crystal & symmetry & case & theory & result & expt. \\
\hline
Ag3Co4O8 & R-3m & - & r²SCAN & density 7.24 g/cm³; energy above competing phases 53 meV/atom; cohesive energy 4.32 eV/atom; states at Fermi level 0.16 per eV per atom & - \\
Np2BrCl7 & P1 & - & HSE06 & calculated least direct gap 2.46 eV & - \\
Gd2Mg3Au5 & R-3m & - & r2SCAN+rVV10 & magnetic moment 0.00 μB per atom & - \\
Ca(OH)Cl & P63mc & - & HSE06 & calculated least direct gap 6.95 eV & - \\
Cs2TlAsI6 & Fm-3m & - & r2SCAN+rVV10 & magnetic moment 0.00 μB per atom & - \\
NaTlS2 & I4/mcm & element: Na & PBEsol, harmonic & lowest optical phonon at Γ (negative if imaginary) by PBEsol 29 cm⁻¹; highest phonon at Γ without the LO shift by PBEsol 309 cm⁻¹; lowest phonon among the waves that double the cell (negative if imaginary) by PBEsol 25 cm⁻¹; most imaginary phonon (negative, or 0 if there is none) by PBEsol 0 cm⁻¹; top of the phonon spectrum by PBEsol 309 cm⁻¹; mean phonon frequency by PBEsol 142 cm⁻¹ & - \\
Mg2NbN3 & Cmc21 & - & DD-r2SCANH with spin-orbit coupling & excess of the least direct gap over the band gap by DD-r2SCANH 0.16 eV & - \\
alpha-MoO3 & Pnma & - & r2SCAN+D4 & density 4.76 g/cm³; energy above competing phases 26 meV/atom & density = 4.696 g/cm³ (299 K) \\
Ca(ClO4)2 & Fddd & - & r²SCAN & volume 12.0 Å³ per atom & Ca(ClO4)2 (Pbca): volume = 13.46 Å³/atom (295 K, diffraction) \\
EuBeSbO5 & C2/c & - & the free ion's multiplets & free f ion's effective moment at 300 K 3.1 μB & - \\
Ba2LaNbO6 & R-3 & - & r²SCAN & volume 16.2 Å³ per atom & Ba2LaNbO6 (C2/m): volume = 15.61 Å³/atom (300 K, diffraction) \\
BiThTe & I4/mmm & - & PBE & density 10.01 g/cm³; energy above competing phases 27 meV/atom; cohesive energy 4.62 eV/atom; states at Fermi level 0.57 per eV per atom & - \\
Ca3Ir4Sn4 & I-43m & - & r²SCAN & density 8.83 g/cm³; energy above competing phases 47 meV/atom; cohesive energy 4.90 eV/atom; states at Fermi level 0.67 per eV per atom & - \\
CsAgF4 & C2/m & - & r²SCAN & volume 22.3 Å³ per atom & - \\
Al3BO6 & P21 & - & r²SCAN & density 3.78 g/cm³; energy above competing phases 34 meV/atom; cohesive energy 6.51 eV/atom & - \\
Pb2IF3 & C2 & - & r²SCAN & volume 22.6 Å³ per atom & - \\